[MACE-MPA-0 (machine-learned potential)] tetragonal BaFe2As2: volume per atom = 19.6 Å³ per atom [lab value: volume 20.43 Å³/atom (293 K, diffraction)]
[DFT (PBEsol)] calcite-type VBO3: magnetic moment = 0.40 Bohr magnetons per atom [lab value: saturation moment per atom 0.362 μB (single crystal, static magnetisation)]
[HSE06@PBE] GeSb2S2Te2, sheet (remark: doubtful): electron affinity (EA) = 5.26 eV
[DFT (PBE)] NaBiF2Br2 (#99) (remark: doubtful): shortest Na–X distance (X in the first shell) = 2.538 Å, maximum first-shell bond length around sodium = 2.538 Å
[DFT (PBE)] cubic SrRuO3 (remark: not the ground state): magnetic moment = 0.41 Bohr magnetons per atom [lab value: SrRuO3 (orthorhombic): saturation moment per atom 0.28 μB (low temperature)]
[GFN1-xTB (tight binding)] Sn3Si (P63mc): volume per atom = 30.6 Å³ per atom
[DFT (PBEsol)] CdHgZnTe3 (Imm2): Θ_D (elastic) = 166.5 K
[PBE+U] NaCrMnO4 (#62): maximum local spin moment = 3.270 μB
[DFT (PBE)] BaAl2PbO6 (#123) (remark: doubtful: it includes the strain energy of another functional's geometry): ΔH_f = -2.10 eV/atom
[DFT (PBE)] InGaAlSb3 (#44), (100) biaxial strain, ε = -1% (remark: doubtful: the gap is so narrow that the bands may be crossed or inverted): theoretical lowest direct bandgap = 0.020 eV
[revPBE] Au2AlSn (#187): volume per atom = 21.9 Å³ per atom
[GFN1-xTB (tight binding)] Ni4GeSi3 (#6), at a pressure of 8 GPa (remark: doubtful: it relaxed to a cell whose proportions differ from the given one's by over 8%): volume per atom = 12.8 Å³ per atom